According to r2SCAN+rVV10, S substituting for Se (next to 1 Al and 2 In) in CuIn4AlSe8 (P-42m) (12.5% S) has a calculated largest Eg near the Fermi energy of 0.568 eV and a calculated energy separation between the highest filled and lowest empty states of 0.568 eV.
At the PBE0 level, kesterite Cu2ZnGeS4 (I-4, #82) shows a calculated largest Eg near the Fermi energy of 2.698 eV and a calculated energy separation between the highest filled and lowest empty states of 2.698 eV. Measurements on it find a band gap of 2.25 eV (single crystal, spectroscopic ellipsometry at room temperature).